- WSeTe (P3m1), -2.4% biaxial strain in the (0001) plane: rev-vdW-DF2 strain energy 16.43 meV/atom, mean in-plane stress (negative in compression) -4.935 GPa
- Cr2P (I41/amd), on the lattice of Mo2P: PBE DOS near EF (about ±0.2 eV) 1.174 states/eV per atom, spin polarisation near the Fermi level 2.37 %, maximum local spin moment 2.816 μB
- Sn2SSe (Pmm2), -1% uniaxial strain along [010]: PBEsol atomic volume 25.0 Å³/atom
- Y₂In₃AlN₆ (Cm), using the Y₂Sc₃AlN₆ cell parameters: AM05 CBM effective mass 0.12 m_e
- Pb₆SeTe₅ (P3̄m1), uniaxially strained by +2% along [112̄0], zero transverse strain: PBEsol strain energy 3.293 meV/atom, longitudinal stress in uniaxial tension (+) or compression (−) 1.566 GPa
- RbLiTa2O6 (Pmm2): SevenNet-0 (machine-learned potential) atomic volume 13.2 Å³/atom
- Ba₂ZrTiO₆ (Fm3̄m), uniaxial strain ε = -1.5% along [111]: rigid-ion Morse (force field) atomic volume 13.6 Å³/atom
- RbF (P63/mmc): PET-MAD-S 1.6 (machine-learned potential) atomic volume 27.1 Å³/atom [experiment: RbF (Fm-3m): volume 22.43 Å³/atom (diffraction)]